First-principles data

With AM05, we obtain for alpha-ferrous orthosilicate a spin moment of Fe of 3.34 μB. Measurements on it find an ordered moment of 3.83 μB (fayalite, for Fe, 35 K, M2 site, neutron diffraction).
With vdW-DF2, we obtain for rhombohedral chromium(III) bromide a spin moment of Cr of 2.84 μB. In experiments on it, the ordered moment is 2.74 μB (for Cr, extrapolated to 0 K, by neutron diffraction, on a powder).
With r2SCAN+rVV10, we obtain for auricupride (AuCu3) an energy of formation of -0.04 eV per atom. In the lab, it shows a formation enthalpy of -26.8 kJ/mol, or -0.0694 eV/atom (L12).
Calculations on lanthanum nickel carbide [No. 38] with HSE06 yield a lattice constant a of 3.963 Å, a lattice constant b of 4.529 Å and a lattice constant c of 6.144 Å. When it is measured, a = 3.956, b = 4.563, c = 6.204 Å (on the paper's own axes).
Calculations on iron(II) aluminate [No. 227] with vdW-DF3-opt2 yield a volume of 9.7 Å³ per atom. Measurements on FeAl2O4 (Fd-3m) find a volume of 9.69 Å³/atom (diffraction).
With PBEsol, we obtain for monoclinic Li2ZrO3 [C2/c] a calculated least direct gap of 3.90 eV. When it is measured, the smallest direct gap is 5.5 eV (powder, UV-vis diffuse reflectance).
With r2SCAN, we obtain for Bi2I4O13 [No. 19] an energy of formation of -0.61 eV per atom.
With revPBE, we obtain for KTP-type potassium titanyl arsenate a static permittivity of 18.2. Experimentally, KTiO(AsO4) (Pna21) has a static permittivity of 18.
With PBE, we obtain for rock salt lead(II) selenide a static permittivity of 370.0. As measured, it has a static permittivity of 210 (rock salt, 300 K).
With PBE+D3, we obtain for Al4BaSe7 [No. 7] a lattice constant a of 7.627 Å, a lattice constant b of 6.493 Å, a lattice constant c of 14.628 Å and a cell angle β of 121.23 degrees.
With rVV10, we obtain for chromium(II) orthosilicate [No. 70] a volume of 11.1 Å³ per atom. As measured, it has a volume of 10.89 Å³/atom (diffraction).
With AM05, we obtain for B6BrK3O10 [No. 160] a calculated least direct gap of 5.33 eV.
With rev-vdW-DF2, we obtain for EuPO4 [P21/c] a spin moment of Eu of 6.08 μB.
Calculations on alpha-gadolinium metal with PBE yield a spin moment of Gd of 7.26 μB. Measurements on it find an ordered moment of 6.44 μB (single crystal, for Gd, local 4f moment by spin density integration, below saturation at unstated measurement temperature, excludes conduction electron polarization, polarized neutron diffraction).
Calculations on orthorhombic perovskite terbium orthoferrite with PBEsol (remark: in its own antiferromagnetic order; 4f moments left out) yield a net moment of 0.00 μB per atom.
Calculations on L10 iron platinum with PET-OMat (a learned potential that was trained on PBE), at its own relaxed structure and not DFT's yield an energy of formation of -0.24 eV per atom. In experiments on FePt (P4/mmm), the formation enthalpy is -45.9 kJ/mol, or -0.238 eV per atom (give or take 0.02).
Calculations on CsGdZnTe3 [Cmcm] with BEEF-vdW yield an energy of formation of -1.15 eV per atom.
Calculations on Ca4GdO(BO3)3 [Cm] with optB88-vdW yield a net moment of 0.39 μB per atom.
With BLYP, we obtain for θ-copper dialuminide a volume of 15.6 Å³ per atom. Experimentally, it has a volume of 14.96 Å³/atom (diffraction).
Calculations on alpha-antimony(III) oxide with r2SCAN+rVV10 yield a calculated least direct gap of 3.63 eV. When Sb2O3 (orthorhombic, Pccn) is measured, the optical gap is 3.3 eV.
With HSEsol, we obtain for monoclinic hafnia a calculated band gap of 5.64 eV. Experimentally, HfO2 (P21/c) has a band gap of 5.8 eV (monoclinic).
Calculations on lead sesquioxide [No. 14] with vdW-DF-cx yield a lattice constant a of 7.575 Å, a lattice constant b of 5.685 Å, a lattice constant c of 7.823 Å and a cell angle β of 112.96 degrees.
With HSE06+D3, we obtain for CsCl-type HfRh a net moment of 0.17 μB per atom.
With revPBE, we obtain for nickel orthotellurate [No. 146] an energy of formation of -0.66 eV per atom. In the lab, it shows a formation enthalpy of -1265 kJ/mol (powder, 298 K, transpiration vapour pressure).
Calculations on BaMn2P2 [No. 139] with r2SCAN yield a bulk modulus of 55 GPa.
Calculations on dicalcium cuprate [No. 71] with PBE yield an energy of formation of -2.17 eV per atom.
With BLYP, we obtain for xenotime holmium orthophosphate (remark: 4f levels left out) a calculated band gap of 5.83 eV.
With r2SCAN, we obtain for rock-salt BaSe [Fm-3m] an isotropic shear modulus of 22.9 GPa, an isotropic Young's modulus of 57.4 GPa, an isotropic Poisson's ratio of 0.253, an elastic constant C11 of 88.2 GPa, an elastic constant C12 of 14.0 GPa and an elastic constant C13 of 14.0 GPa.
With PBEsol, we obtain for CuLa3O2S3 [No. 62] an energy of formation of -2.48 eV per atom.
Calculations on AuCu3-type LuPd3 with revPBE yield a volume of 17.5 Å³ per atom. Experiment gives it a volume of 16.35 Å³/atom (diffraction).
With MS2, we obtain for chalcopyrite copper gallium telluride [No. 122] a calculated band gap of 0.60 eV. In experiments on CuGaTe2 (I-42d), the band gap is 1.24 eV (at about 300 K).
Calculations on chromium germanium carbide MAX phase [No. 194] with rev-vdW-DF2 (remark: in its own antiferromagnetic order) yield a net moment of 0.00 μB per atom.